Computed values

Crystal  Symmetry  Case  Functional  Remark  Result  experiment
ordered In₀.₅Ga₀.₅AlSe₃  Pm  +3% [001]/[010] shear strain  PBE0@PBE  -  theoretical electronic band gap 2.45 eV  -
ZnSb  P6/mmm  -  GGA-PBEsol  doubtful  density of states within about 0.2 eV of the Fermi energy 0.569 states/eV per atom; mean Fermi velocity ⟨vF⟩ 10.96 10⁵ m/s  -
CdHgSn2S4  P3m1  -  PET-OMat-S (machine-learned potential)  doubtful: it relaxed to a cell whose proportions differ from the given one's by over 8%  average volume per atom 28.5 Å³/atom  -
TaVS5  I4mm  -  LDA  -  density of states within about 0.2 eV of the Fermi energy 0.612 states/eV per atom  -
GeBi₂Te₄  -  two-dimensional structure  GGA-PBE  doubtful  conduction band minimum below the vacuum level 4.31 eV  -
In2YAl3N6  Cm  -  GGA-PBEsol  -  average volume per atom 13.1 Å³/atom  -
YScIn₂N₄ (yttrium scandium indium nitride)  Cm  biaxially strained by +2% in the (100) plane, cell otherwise fixed  r²SCAN  -  average nearest-neighbour interatomic distance 2.318 Å; distance from nitrogen to the closest atom in its first coordination shell 2.238 Å; longest N bond length in the first coordination shell 2.436 Å  -
delta-vanadium nitride  -  at the lattice parameters of VO  GGA-PBEsol  -  bulk modulus B 291 GPa  VN (B1, Fm-3m): bulk modulus = 268 GPa (film on MgO substrate, may not reflect bulk value)
ordered NbW₀.₅Mo₀.₅Se₄  Imm2  +1% isotropic strain within the (010) plane  GFN1-xTB (tight binding)  -  density of states within about 0.4 eV of the Fermi energy 0.542 states/eV per atom; energy difference ΔE with respect to the unstrained lattice 1.723 meV per atom; avg. in-plane stress (+ = tension) 1.406 GPa  -
ordered In₀.₅Al₀.₅N  P6̄m2  -  GGA-PBEsol  -  heat of formation -0.41 eV per atom  -
InAlP2  P-4m2  +1.6% biaxial strain in the (001) plane  GGA-PBE  without LO-TO splitting  highest Γ-point phonon frequency 391 cm-1  -
Mn₂ZnAl intermetallic  P4/mmm  -0.8% axial strain in the [001] direction  GGA-PBEsol  -  density of states within about 0.2 eV of the Fermi energy 0.686 states/eV per atom; mean Fermi velocity ⟨vF⟩ 3.671 10⁵ m/s; spin polarization near EF -47.59 %; largest atomic spin magnetic moment 2.445 μB; energy difference ΔE with respect to the unstrained lattice 0.403 meV per atom; uniaxial stress (tension positive) -0.709 GPa  -
Al2TaBiO8  P2  -  r²SCAN  -  density ρ 7.584 g/cm3; average nearest-neighbour interatomic distance 1.906 Å; lattice parameter a 4.598 Å; unit cell dimension b 5.513 Å; c-axis lattice parameter 4.945 Å; lattice parameter β (conventional cell) 92.63 deg  -
lutetium niobate  P4̄m2  under 16 GPa  MACE-MPA-0 (machine-learned potential)  -  average volume per atom 10.5 Å³/atom  -
wurtzite beryllium telluride  -  biaxially strained by -2.25% in the (0001) plane, cell otherwise fixed  GGA-PBEsol  without LO-TO splitting  highest Γ-point phonon frequency 532 cm-1  BeTe (F-43m): highest zone-centre phonon = 461 cm⁻¹ (film, Raman scattering)
ordered Mg₀.₅Zn₀.₅O  R3m  -1.5% isotropic strain within the (0001) plane  rigid-ion Morse (force field)  -  energy difference ΔE with respect to the unstrained lattice 3.999 meV per atom; avg. in-plane stress (+ = tension) -3.649 GPa  -
InSb  F-43m  on the lattice of GaSb  GGA-PBE  -  bulk modulus B 87 GPa  unstrained InSb (zincblende, F-43m): bulk modulus = 46.5 GPa (ultrasonic)
ZrWS3Se  P3m1  -  GFN1-xTB (tight binding)  doubtful: it relaxed to a cell whose proportions differ from the given one's by over 8%  lowest zone-center optical phonon frequency (negative if imaginary) 22.92 cm-1  -
CaC2-type lutetium dicarbide  -  -  GGA-PBEsol  -  average volume per atom 12.4 Å³/atom  -
GeHfN₂  R3̄m  -  optB88-vdW  without LO-TO splitting  highest Γ-point phonon frequency 559 cm-1  -
Pr₂CN₂O₂  P3̄m1  +1.5% axial strain in the [112̄0] direction  SevenNet-0 (machine-learned potential)  -  average volume per atom 16.4 Å³/atom  -
ReMoS₂Se₂  P6̄m2  -  GGA-PBEsol  -  density of states within about 0.2 eV of the Fermi energy 0.385 states/eV per atom  -
ordered W₀.₇₅Mo₀.₂₅C  Amm2  uniaxially strained by +2.25% along [100], zero transverse strain  LAK  -  density of states within about 0.2 eV of the Fermi energy 0.140 states/eV per atom  -
AgCuS2  P21/c  -  GGA-PBE  -  average volume per atom 19.9 Å³/atom  -
BiMnSbTe₄  -  two-dimensional structure  GGA-PBE  -  largest atomic spin magnetic moment 4.086 μB  -
Mn₃Co₃Ni₂N₂ (manganese cobalt nickel nitride)  P4̄m2  -  PET-OMat-S (machine-learned potential)  -  single-crystal elastic constant C44 63.92 GPa  -
rock-salt LaP  Fm-3m  +3.6% shear strain between [110] and [001]  AM05  doubtful  density of states within about 0.2 eV of the Fermi energy 0.118 states/eV per atom  -
ordered In₀.₇₅Al₀.₂₅As  Amm2  -  LDA  -  energy relative to the Cm ordering with 42% unlike pairs 4.466 meV per atom  -
BCT-zinc oxide  -  -  GGA-PBEsol  -  single-crystal elastic constant C33 237.8 GPa; single-crystal elastic constant C44 37.68 GPa; Voigt-Reuss-Hill Poisson ratio ν_VRH 0.378; longitudinal sound velocity vl (polycrystalline) 5.791 km s⁻¹; polycrystalline shear wave velocity 2.562 km s⁻¹; θD from elastic constants 371.5 K  ZnO (P63mc): Poisson's ratio = 0.345 (isotropic average of measured elastic constants), transverse speed of sound = 3 km/s; ZnO (wurtzite, P63mc): Debye temperature = 416 K (extrapolated to 0 K); ZnO (zincite, P63mc): longitudinal speed of sound = 6.4 km/s
Ge₃C  P4̄m2  -  GGA-PBEsol  -  heat of formation 0.49 eV per atom  -
ordered W₀.₇₅Mo₀.₂₅O₃  Pmm2  biaxially strained by -4.5% in the (001) plane, cell otherwise fixed  GGA-PBEsol  doubtful: the gap is so narrow that the bands may be inverted  electron band mass 0.23 m_0  -
hafnium diselenide  -  two-dimensional structure, ε_biax = +1.6% in plane  GGA-PBEsol  without LO-TO splitting  highest Γ-point phonon frequency 218 cm-1  -